We ran r2SCAN+rVV10 on intermetallic La$_{6}$RhCo$_{2}$ (space group P$\bar{3}$1m) and found that its mean atomic volume is 31.5 Å3/atom.
We ran GGA-PBEsol on Ge$_{2}$SiSn$_{2}$ (space group C2/m) and found that its mean atomic volume is 21.7 Å3/atom.
When the barium calcium copper phosphide BaCaCu$_{8}$P$_{4}$ (space group C2/m) is calculated with GGA-PBEsol, the mean atomic volume is 15.8 Å3/atom.
We ran GGA-PBEsol on intermetallic La$_{3}$PdZn (space group C2/m) and found that its mean atomic volume is 26.0 Å3/atom.
When HfGe (space group Cmcm) is calculated with MACE-MPA-0 (machine-learned potential), the mean atomic volume is 18.4 Å3/atom.
When Ti3SnC (space group P4/mbm) is calculated with PET-MAD-S 1.6 (machine-learned potential) (remark: doubtful), the mean atomic volume is 15.1 Å3/atom.
When the zirconium titanium oxide ZrTiO$_{4}$ (space group Pmma) is calculated with HSE, the mean atomic volume is 11.6 Å3/atom.
We ran r²SCAN on the hafnium titanium nitride Hf$_{2}$TiN (space group Immm) and found that its mean atomic volume is 16.2 Å3/atom.
When the silver tin chloride AgSnCl$_{3}$ (space group R$\bar{3}$) is calculated with r²SCAN, the mean atomic volume is 27.3 Å3/atom.
We ran GGA-PBEsol on intermetallic Sc$_{3}$Mn$_{2}$CuPb$_{3}$ (space group Amm2) and found that its mean atomic volume is 20.0 Å3/atom.
We ran rVV10 on F$_{2}$NiS$_{6}$ (space group C2/m) (remark: not the ground state) and found that its mean atomic volume is 17.8 Å3/atom.
We ran PET-OMAD-S (machine-learned potential) on Cu$_{2}$GeSeTe$_{2}$ (space group Cm) and found that its mean atomic volume is 24.6 Å3/atom.
When Ti4Co5Ir3 (space group Pm) is calculated with HSE (remark: doubtful: it relaxed to a cell whose proportions differ from the given one's by over 8%), the mean atomic volume is 12.8 Å3/atom.
We ran PET-OMat-S (machine-learned potential) on intermetallic MnCo$_{2}$Ga$_{3}$ (space group P4/mmm) and found that its mean atomic volume is 12.5 Å3/atom.
We ran GGA-PBEsol on the hafnium nickel silicide HfNiSi$_{2}$ (space group P4/nmm) and found that its mean atomic volume is 14.5 Å3/atom.
We ran GGA-PBEsol on intermetallic TaRuAu (space group I4mm) and found that its mean atomic volume is 16.0 Å3/atom.
When intermetallic La$_{3}$Au$_{3}$AlGa$_{5}$ (space group Cm) is calculated with GGA-PBEsol, the mean atomic volume is 21.5 Å3/atom.
Measurements on Zn3As2O6 (P21/c) find a volume of 15.22 Å³/atom (120 K, diffraction). When Zn3As2O6 (space group P21/c) is calculated with SevenNet-0+D3(BJ) (machine-learned potential), the mean atomic volume is 15.1 Å3/atom.
When intermetallic Ni$_{2}$Al$_{3}$ (space group I4/mmm) is calculated with MACE-MPA-0 (machine-learned potential), the mean atomic volume is 12.7 Å3/atom.
When intermetallic Ta$_{5}$NbW (space group Cm) is calculated with r²SCAN, the mean atomic volume is 17.7 Å3/atom.
When AsGaIn$_{4}$Sb$_{4}$ (space group Imm2) is calculated with GGA-PBEsol, the mean atomic volume is 32.1 Å3/atom.
We ran GGA-PBEsol on the iron gallium germanide Fe$_{6}$GaGe (space group Amm2) and found that its mean atomic volume is 11.7 Å3/atom.
We ran HSE on the magnesium silver indium telluride MgAgInTe$_{3}$ (space group P1) and found that its mean atomic volume is 34.1 Å3/atom.
When Pt6Ni5Al (space group C2/m) is calculated with GGA-PBEsol, the mean atomic volume is 13.0 Å3/atom.